Calculated properties

Crystal  Symmetry  Case  Theory  Remark  Result  experiment
tetragonal cadmium manganite  No. 88  -  r2SCAN meta-GGA  not the ground state; doubtful  effective mass of electrons 1.14 m_0  -
tetragonal strontium holmium nickel oxide SrHoNi2O5  No. 123  -  PBE+U  -  E_form -2.34 eV/atom  -
orthorhombic intermetallic RhNi2Cu  No. 65  -  MACE-MPA-0 (machine-learned potential)  -  lowest optical-branch frequency at the BZ center (negative for an imaginary mode) 93.16 cm-1  -
tetragonal cadmium zinc selenide Cd2ZnSe3  No. 119  -  DFT (PBE)  -  calculated band gap 0.60 eV  Cd2ZnSe3 (alloy, P63mc): band gap 1.99 eV (295 K, photoluminescence)
monoclinic Ga3PAs2  No. 8  ε_[010] = +1%, uniaxial  DFT (PBE)  without LO-TO splitting  ω_max(Γ) 336 cm-1  -
tetragonal strontium molybdenum chromium oxide Sr2MoCrO6  No. 123  +1% isotropic strain within the (001) plane  DFT (PBE)  not the ground state  density of states N(E) averaged over approximately EF ± 0.2 eV 0.333 states/eV per atom; spin polarization near the Fermi level 19.51 %; maximum site-projected spin moment 2.265 Bohr magnetons  -
MoVS2Se2  P3m1  -  PBE+D3(BJ)  doubtful: the average over energy may be far from the value at the Fermi level itself, and can even change the other way  density of states N(E) averaged over approximately EF ± 0.2 eV 0.287 states/eV per atom; spin polarization near the Fermi level -38.41 %  -
tetragonal Mg4As2Se  No. 123  -  DFT (PBEsol)  -  E_form -0.51 eV/atom  -
tetragonal barium manganese rhenium antimonide Ba2MnReSb4  No. 119  -  SevenNet-0 (machine-learned potential)  without LO-TO splitting  ω_max(Γ) 174 cm-1  -
hexagonal chromium tantalum niobium carbide Cr3TaNb2C6  No. 174  -  r2SCAN meta-GGA  doubtful: it includes the strain energy of another functional's geometry  E_form 0.11 eV/atom  -
cubic Cs2PbGeI6  No. 225  +3% isotropic strain within the (001) plane  vdW-DF-cx  -  harmonic average of the effective mass of holes over crystal directions 0.087 m_0  -
trigonal TaW2CN2  No. 156  P = 2 GPa  DFT-LDA  -  density of states N(E) averaged over approximately EF ± 0.4 eV 0.498 states/eV per atom  -
rutile stannic oxide  No. 136  -  RPBE  -  calculated lowest direct bandgap 0.515 eV  band gap 3.59 eV (rutile)
rhombohedral indium gallium copper oxide InGaCuO4  No. 160  ε_[11-20] = -1.5%, uniaxial  DFT (PBE)  -  calculated band gap 0.00 eV  -
tetragonal scandium gallium aluminum nitride ScGa2AlN4  No. 111  -0.5% isotropic strain within the (001) plane  DFT (PBEsol)  -  harmonic average of the effective mass of holes over crystal directions 1.579 m_0; E(ε) − E(0) 0.406 meV/atom; average in-plane normal stress (+ tensile, − compressive) -1.042 GPa  -
niobium molybdenum sulfide NbMoS4  -  2D sheet, uniaxially strained in-plane by -0.75%, normal to a shortest lattice vector  r2SCAN meta-GGA  -  density of states N(E) averaged over approximately EF ± 0.2 eV 0.438 states/eV per atom  -
tetragonal BST 50/50  No. 123  ε_[001] = +1.5%, uniaxial  rigid-ion Morse (force field)  -  E(ε) − E(0) 1.220 meV/atom; uniaxial tensile stress (negative in compression) 2.079 GPa  -
trigonal magnesium mercury zinc sulfide MgHgZn2S4  No. 156  -  PET-OMat-S (machine-learned potential)  -  lowest optical-branch frequency at the BZ center (negative for an imaginary mode) 35.25 cm-1  -
cubic intermetallic MgAg4Sn  No. 216  -  MACE-MPA-0 (machine-learned potential)  -  B0 62 GPa  -
monoclinic manganese dibromide  No. 12  (001) in-plane biaxial strain of +1.6%, no out-of-plane cell relaxation  rVV10  -  maximum site-projected spin moment 4.400 Bohr magnetons; E(ε) − E(0) 3.077 meV/atom; average in-plane normal stress (+ tensile, − compressive) 1.116 GPa  unstrained MnBr2 (CdI2 type, P-3m1): ordered moment 5 μB (for Mn)
PdCu3As2  P-4m2  -  MACE-MPA-0 (machine-learned potential)  -  lowest optical-branch frequency at the BZ center (negative for an imaginary mode) 49.90 cm-1  -
Al2PAs  Pm  -  DFT (PBE)  -  speed of sound (longitudinal, polycrystalline) 6.648 km s⁻¹; polycrystalline shear wave velocity 3.802 km s⁻¹; Debye temperature ΘD from the average sound velocity 447.8 K  -
cubic V6GeAl  No. 200  -  DFT (PBEsol)  -  E_form -0.26 eV/atom  -
rhombohedral Cr2Se2Te  No. 160  -  MACE-MPA-0 (machine-learned potential)  doubtful: it includes the strain energy of another functional's geometry  E_form -0.35 eV/atom  -